Crystal; Symmetry; System; Method; Volume [Å³/atom]; experimental value
V17S32; C2/m; -; PBEsol; 16.0; -
Al3CuMn3Si; Amm2; -; r2SCAN; 13.2; -
Co7Hf4Si4; P-43m; -; r2SCAN; 13.4; -
NbSrO3; Cmcm; -; r2SCAN; 13.4; NbSrO3 (Pnma): volume = 13.07 Å³/atom (diffraction)
WMo35N19; Cm; -; r2SCAN; 11.8; -
defect chalcopyrite Ga2MgSe4; -; -; r2SCAN; 25.6; -
Y3O2; P-3m1; -; r2SCAN; 23.0; -
ScTe3; P21/m; -; vdW-DF-cx; 28.4; -
PbB2O4; Pccn; -; r2SCAN; 12.1; -
Al4Ce; I4/mmm; -; PBEsol; 19.9; -
FePa; Cmcm; NM calculation; r²SCAN+rVV10; 17.6; -
RuLiO3; R-3; -; r2SCAN; 10.6; -
RbB5C7N4; P3m1; -; r2SCAN; 11.4; -
WCrSr2O6; I4/mmm; -; r²SCAN+U; 12.2; -
Ti6GeSi; P-4; -; r2SCAN; 16.6; -
HgTh2Te; Fm-3m; -; r²SCAN+rVV10; 28.1; -